DFT results

| formula | space group | system | functional | remark | result | experiment |
|---|---|---|---|---|---|---|
| La6IrTe2 | P31m | neutral Ir-on-Te antisite, 27-atom cell | MVS | - | near-Fermi-level density of states (DOS, window half-width ≈ 0.4 eV) 1.061 states/eV per atom | - |
| FePt4Pd4 | I4/mmm | - | PBEsol+DMFT | - | largest persistent d-electron local moment in the paramagnet 2.923 μ_B; maximum short-time (τ = 0) d-shell moment 3.061 μ_B | - |
| Ca6ZnAl(100) slab | I4/mmm | 10.5 Å film | HSEsol | - | near-Fermi-level density of states (DOS, window half-width ≈ 0.2 eV) 0.560 states/eV per atom | - |
| Hf2CrIn(110) slab | P4/mmm | 4.6 Å film | TASK | - | calculated energy gap 0.00 eV | - |
| InBN2 | I-42d | substitutional P impurity at the N site, 1 in 16 | HSE06 hybrid DFT | - | calculated max. energy gap near EF 2.312 eV; calculated HOMO-LUMO gap 2.312 eV | - |
| anatase TiO2 | I41/amd | Pt substituting for Ti, 1 in 10 | HSE06 hybrid DFT | - | calculated max. energy gap near EF 3.258 eV; calculated HOMO-LUMO gap 3.258 eV | undoped TiO2 (anatase, I41/amd): band gap 3.2 eV |
| stannite Cu2FeSnS4 | - | substitutional Mn impurity at the Cu site, 1 in 8 | DFT (PBEsol) | not the ground state | substitution energy 0.39 eV | - |
| Mn3Al | Pm-3m | - | PET-OMat-S (machine-learned potential) | - | average volume per atom 12.1 A^3/atom | - |
| Ir3Ga2Al | P4/mmm | - | optB88-vdW | - | near-Fermi-level density of states (DOS, window half-width ≈ 0.2 eV) 0.376 states/eV per atom | - |
| Hf3Ge2 | P4/mbm | substitutional Co impurity at the Hf site (6-fold site), 16.7% Co | HSE06 hybrid DFT | - | near-Fermi-level density of states (DOS, window half-width ≈ 0.4 eV) 0.332 states/eV per atom | - |
| SrZrSe3 | Pnma | - | r2SCAN meta-GGA | - | unit-cell edge length a 9.034 angstrom; b-axis lattice constant 3.990 angstrom; lattice parameter c 14.57 angstrom; calculated density 5.256 g/cm^3; average nearest-neighbor distance 2.759 angstrom; average distance from Sr to its 8 nearest neighbors 3.257 angstrom | - |
| Ti2CrTa3C6 | P-1 | substitutional Si impurity at the C site (next to 2 Cr, 3 Ta and 1 Ti), 1 in 12 | DFT (PBEsol) | - | near-Fermi-level density of states (DOS, window half-width ≈ 0.4 eV) 0.324 states/eV per atom; total spin moment per cell 0.000 μ_B; highest spin magnetic moment among all atomic sites 0.000 μ_B | - |